Simulation summary

| Compound | Symmetry | Case | Method | Calculated band gap [eV] | measured |
|---|---|---|---|---|---|
| RhNiAl2 | P4/mmm | at 3 GPa | PBEsol | 0.00 | - |
| ZnCdSSe | Pmm2, #25 | -1.6% [001] uniaxial strain | r2SCANh | 2.00 | Cd0.5Zn0.5S0.5Se0.5 (wurtzite, P63mc): band gap 2.43 eV (film, 300 K, optical transmission) |
| CdZn2O3 | Cm | - | PBE0@PBE | 2.52 | - |
| intermetallic Al3GaBi4 | P-43m, #215 | under biaxial strain of +0.5% in the (001) plane | HSEsol | 0.17 | - |
| SiBr3 | C2/m | +2.25% shear strain between [100] and [010] | HSE06 | 5.11 | - |
| β-GaS | - | -2.25% biaxial strain in (0001), no Poisson relaxation | HSE06@PBE | 2.34 | unstrained GaS (layered hexagonal, P63/mmc): band gap 2.52 eV (photoconductivity spectroscopy) |
| TaNbCo6 | P4/mmm | -2% uniaxial strain along [100] | PBEsol | 0.00 | - |
| CrCl3 (chromium chloride) | - | 2D form, in-plane εxx = εyy = -1.5% | HSE06 | 3.88 | - |
| BiScCaTe2Se2 | P2/m, #10 | in the unit cell of CaYScTe2Se2 | optB88-vdW | 0.68 | - |
| TaSbO5 | Pm | - | HSE06@PBE | 3.28 | - |
| Pb3Zr2O7 | I4/mmm | - | PBE | 2.10 | - |
| SnGe | I-4m2 | +3.6% uniaxial strain along [110] | PBE | 0.00 | - |